Calculations on the (100) surface of NbWO4 in Cmmm (14.1 Å film) with PBE yield a work function of 4.71 eV.
Calculations on a nanosheet of hexagonal graphite (C) (1L nanosheet) with PBEsol (remark: doubtful) yield a work function of 4.34 eV. In the lab, C (graphene monolayer, P63/mmc) shows a work function of 4.4 eV (monolayer, UPS).
Calculations on a trigonal Al2CdHfO6(11-20) slab in P-3m1 (5.1 Å thick film) with PBE yield an ionization potential of 5.69 eV.
With rev-vdW-DF2, we obtain for a nanosheet of rhombohedral PtTe in R-3m (3-layer slab) a mean distance to the nearest neighbour of 2.622 Å, a height between the outermost atoms of 17.37 Å and a mean spacing of the layers of 6.696 Å.